Calculated properties

[rev-vdW-DF2] CrSb3S8 (space group R-3m), 2D sheet, 1 layer (remark: doubtful: it includes the strain energy of another functional's geometry): ΔEf = -0.32 eV atom⁻¹
[SG4] Ti2PdN (space group P6_3/mmc) (remark: doubtful: it includes the strain energy of another functional's geometry): ΔEf = -1.22 eV atom⁻¹
[GGA-PBEsol] BaCo2Ga5 (space group Immm): ΔEf = -0.37 eV atom⁻¹
[OFR2] TaIrGe (space group Pnma) (remark: doubtful: it includes the strain energy of another functional's geometry): ΔEf = -0.45 eV atom⁻¹
[r²SCAN] ordered Cd0.8Hg0.2Se (space group I-4m2): ΔEf = -0.66 eV atom⁻¹
[PET-MAD-S 1.6 (machine-learned potential)] ordered Hf1.5Zr0.5Se3 (space group R-3): ΔEf = -1.49 eV atom⁻¹
[OFR2] Ru3GaAl2 (space group Cmmm) (remark: doubtful: it includes the strain energy of another functional's geometry): ΔEf = -0.53 eV atom⁻¹
[OFR2] TiAg2 (space group P6/mmm) (remark: doubtful: it includes the strain energy of another functional's geometry): ΔEf = 0.08 eV atom⁻¹
[DFT-LDA] CaRu2Ga3 (space group Cmcm) (remark: doubtful: it includes the strain energy of another functional's geometry): ΔEf = -0.38 eV atom⁻¹
[HSE] CoCu (space group R-3m) (remark: doubtful: it includes the strain energy of another functional's geometry): ΔEf = 0.05 eV atom⁻¹
[HSE] BaSrAgSbO6 (space group I-4): ΔEf = -1.67 eV atom⁻¹
[DFT-LDA] ScRh4 (space group I4/m) (remark: doubtful: it includes the strain energy of another functional's geometry): ΔEf = -0.40 eV atom⁻¹
[DFT-LDA] ordered InP0.2As0.6Sb0.2 (space group Imm2) (remark: doubtful: it includes the strain energy of another functional's geometry): ΔEf = -0.17 eV atom⁻¹
[WC] MoCoGa (space group F-43m) (remark: doubtful: it includes the strain energy of another functional's geometry): ΔEf = -0.16 eV atom⁻¹
[GGA-PBEsol] Mg2Cd2SeTe3 (space group Amm2): ΔEf = -0.66 eV atom⁻¹
[r²SCAN] In2SbTe (space group P4/mmm): ΔEf = -0.25 eV atom⁻¹
[HSE] CaRhIrSn2 (space group P4/nmm) (remark: doubtful: it includes the strain energy of another functional's geometry): ΔEf = -0.66 eV atom⁻¹
[mBEEF] Ta2Pd4Ag2Hg (space group Cm) (remark: doubtful: it includes the strain energy of another functional's geometry): ΔEf = -0.15 eV atom⁻¹
[r²SCAN] Ag2CdGeS4 (space group Pmn21): ΔEf = -0.45 eV atom⁻¹
[GGA-PBEsol] B2 OsAl: ΔEf = -0.38 eV atom⁻¹; vs measured: formation enthalpy = -77 kJ/mol (powder, direct synthesis calorimetry)
[vdW-DF-C09] La2Ir5Ni5 (space group Pmmm): ΔEf = -0.39 eV atom⁻¹
[HSE] Na2SnCl4 (space group Cmmm): ΔEf = -1.50 eV atom⁻¹
[rVV10] MgBi2Te4 (space group R-3m), 2D sheet, 1 layer: ΔEf = -0.33 eV atom⁻¹
[rev-vdW-DF2] WMo2SnS8 (space group Pm), 2D sheet, 1 layer: ΔEf = -0.65 eV atom⁻¹
[HSE] Y2ScTi3Pt3 (space group Amm2) (remark: doubtful: it includes the strain energy of another functional's geometry): ΔEf = -0.93 eV atom⁻¹
[DFT-LDA] Hf3N2 (space group R-3c) (remark: doubtful: it includes the strain energy of another functional's geometry): ΔEf = -1.96 eV atom⁻¹
[GGA-PBEsol] CaMg3O8 (space group R-3): ΔEf = -1.86 eV atom⁻¹
[MACE-MPA-0 (machine-learned potential)] VW4Si3 (space group I4/mcm): ΔEf = -0.29 eV atom⁻¹
[MACE-MPA-0 (machine-learned potential)] Mn2Fe2Ni2Pd (space group Imm2): ΔEf = 0.03 eV atom⁻¹
[HSE] La2O3 (space group R-3c): ΔEf = -3.55 eV atom⁻¹; vs measured: La2O3 (A-type, P-3m1): formation enthalpy = -1794 kJ/mol
[r²SCAN+rVV10] GeBiSbTe4 (space group Pm): ΔEf = -0.14 eV atom⁻¹
[SOGGA] HfTi4MoN6 (space group C2/m) (remark: doubtful: it includes the strain energy of another functional's geometry): ΔEf = -1.69 eV atom⁻¹